Calculated properties

When orthorhombic PdCuSn2 (space group No. 58) is calculated with MACE-MPA-0 (machine-learned potential), the arithmetic mean of the Voigt and Reuss shear moduli is 25.39 GPa and the Young's modulus E in the Hill approximation is 69.18 GPa.
When tetragonal LaLuAl2O6 (space group No. 121) (+2.4% biaxial strain in the (100) plane) is calculated with DFT-HSE06, the calculated lowest direct band-gap energy E_dir is 5.153 eV.
When tetragonal MoC2 (space group No. 139) is calculated with DFT-PBEsol (remark: without LO-TO splitting), the highest Γ-point phonon frequency is 1276 cm⁻¹.
When monoclinic ordered InP0.6As0.4 (space group No. 8) is calculated with PET-OMAD-S (machine-learned potential), the elastic Debye temperature θ_D is 264.3 K.
We ran DFT-PBEsol on FeCoPtNi (space group Pmmm) (-0.8% biaxial strain in the (010) plane) and found that its total magnetic moment per atom is 1.38 μB per atom. In experiments on unstrained Fe0.25Co0.25Ni0.25Pt0.25 (alloy, Fm-3m), the saturation moment per atom is 1.464 μB (magnetization isotherm at 50 K).
We ran DFT-PBE on an ultrathin sheet of HfSeTe (remark: doubtful) and found that its work function is 4.80 eV.
We ran HSE06@PBE on rhombohedral Li16Nb2N8O (space group No. 148) (-0.8% biaxial strain in the (0001) plane) and found that its calculated lowest direct band-gap energy E_dir is 4.664 eV.
We ran DFT-PBE on trigonal Ti2VCN2 (space group No. 164) (+1.6% uniaxial strain along [0001]) (remark: doubtful) and found that its DOS near E_F (about ±0.2 eV) is 0.492 states/eV per atom, its energy difference ΔE with respect to the unstrained lattice is 3.155 meV per atom and its uniaxial tensile stress (negative in compression) is 6.707 GPa.
When GaAl2P3 (space group P3m1) (on the lattice of InAl2P3) is calculated with DFT-PBE, the electron band mass is 0.12 m_0.
We ran DFT-PBEsol on cubic ordered Mg0.5Zn0.5Al2O4 (space group No. 216) (remark: doubtful) and found that its harmonic average of the effective mass of holes over crystal directions is 1.055 m_0.
When monoclinic TlTi5S8 (space group No. 12) (-2.4% biaxial strain in the (001) plane) is calculated with PET-OMAD-S (machine-learned potential), the energy difference ΔE with respect to the unstrained lattice is 7.057 meV per atom and the mean in-plane normal stress in the tension-positive convention is -2.841 GPa.
When tetragonal ordered Hf0.25Zr0.5Ti0.25O2 (space group No. 115) is calculated with PBE0, the calculated band gap is 4.55 eV.
When AlB4Sb5 (space group R3m) is calculated with DFT-PBEsol, the formation enthalpy is 0.39 eV/atom.
We ran DFT (LDA) on trigonal zirconium(IV) telluride (ZrTe2) (space group No. 164) and found that its mean atomic volume is 27.3 Å^3/atom.
We ran RPBE+D3 on cubic gallium monoselenide (GaSe) (space group No. 216) and found that its calculated band gap is 0.00 eV. When GaSe (P-6m2) is measured, the band gap is 1.99 eV (micro-photoluminescence peak at room temperature).
We ran PET-OMat-S (machine-learned potential) on GeSi3O8 (space group P2/m) and found that its mean atomic volume is 8.5 Å^3/atom.
When orthorhombic KLaZr2O6 (space group No. 51) is calculated with vdW-DF-C09 (remark: doubtful: it includes the strain energy of another functional's geometry), the formation enthalpy is -3.51 eV/atom.
We ran DFT-PBEsol on a sheet of C (+4% uniaxial strain in its plane, at right angles to a shortest lattice vector, other dimensions held) (remark: doubtful; without LO-TO splitting) and found that its highest Γ-point phonon frequency is 1507 cm⁻¹.
When trigonal ordered AlAs0.5P0.5 (space group No. 156) (+3% biaxial strain in the (10-10) plane, other dimensions held) is calculated with GFN1-xTB (tight binding), the energy difference ΔE with respect to the unstrained lattice is 17.90 meV per atom and the mean in-plane normal stress in the tension-positive convention is 4.077 GPa.
When orthorhombic ditantalum pentoxide (Ta2O5) (space group No. 25) is calculated with DFT-r2SCAN, the calculated band gap is 2.47 eV. Experimentally, Ta2O5 (phase not stated) has a band gap of 3.9 eV.
When rhombohedral GeSiCSn (space group No. 160) (-1% biaxial strain in the (0001) plane) is calculated with DFT-PBE, the mean atomic volume is 18.7 Å^3/atom.
We ran MACE-MPA-0 (machine-learned potential) on monoclinic Co2Pt5IrSi8 (space group No. 8) (remark: without LO-TO splitting) and found that its highest Γ-point phonon frequency is 409 cm⁻¹.
We ran DFT (LDA) on Sc2TaNbO8 (space group P2) (+2.25% shear strain between [010] and [100]) (remark: doubtful) and found that its harmonic average of the effective mass of holes over crystal directions is 2.992 m_0.
We ran DFT-PBEsol on rhombohedral AlPN2 (space group No. 160) and found that its elastic stiffness constant C11 is 137.4 GPa, its elastic stiffness constant C12 is 247.5 GPa, its elastic stiffness constant C13 is 74.22 GPa, its elastic stiffness constant C33 is 326.7 GPa and its elastic stiffness constant C44 is 85.11 GPa.
When R-diniobium pentoxide is calculated with PBE+U, the mean atomic volume is 14.3 Å^3/atom. In the lab, it shows a volume of 14.64 Å³/atom (diffraction).
When V2Al (space group P42/mnm) is calculated with PET-OMat-S (machine-learned potential), the lowest Γ-point phonon frequency excluding acoustic modes (imaginary reported as negative) is 73.88 cm⁻¹.
We ran DFT-PBE on Ga2Al2SbAs3 (space group R3m) and found that its ρ_calc is 4.464 g cm⁻³, its average nearest-neighbor distance is 2.505 angstrom, its cell length a is 4.141 angstrom, its cell parameter along the c axis is 40.57 angstrom and its average Sb-site bond length (4 nearest neighbors) is 2.618 angstrom.
When rhombohedral TaWC2 (space group No. 166) (+0.8% uniaxial strain along [1-100]) is calculated with DFT-PBEsol, the DOS near E_F (about ±0.2 eV) is 0.372 states/eV per atom, the mean Fermi velocity ⟨v_F⟩ is 7.422 10⁵ m/s, the energy difference ΔE with respect to the unstrained lattice is 1.050 meV per atom and the uniaxial tensile stress (negative in compression) is 3.784 GPa.
We ran DFT-r2SCAN on cubic Mg3Bi (space group No. 221) (remark: doubtful) and found that its polycrystalline transverse sound velocity is 1.420 km s⁻¹ and its elastic Debye temperature θ_D is 166.1 K.
We ran DFT-PBEsol on hcp Cd (space group P63/mmc) (-3% biaxial strain in the (0001) plane) (remark: doubtful: the k-mesh, or the interpolation on it, may be too coarse) and found that its DOS near E_F (about ±0.2 eV) is 0.198 states/eV per atom, its mean Fermi velocity ⟨v_F⟩ is 15.12 10⁵ m/s, its energy difference ΔE with respect to the unstrained lattice is 28.47 meV per atom and its mean in-plane normal stress in the tension-positive convention is -7.633 GPa.
We ran DFT-PBEsol on orthorhombic InSc2Al3N6 (space group No. 38) and found that its calculated lowest direct band-gap energy E_dir is 1.639 eV.
When trigonal Ta3Mo3C4 (space group No. 156) (+0.8% biaxial strain in the (0001) plane) is calculated with PET-OMat-S (machine-learned potential), the mean atomic volume is 12.4 Å^3/atom.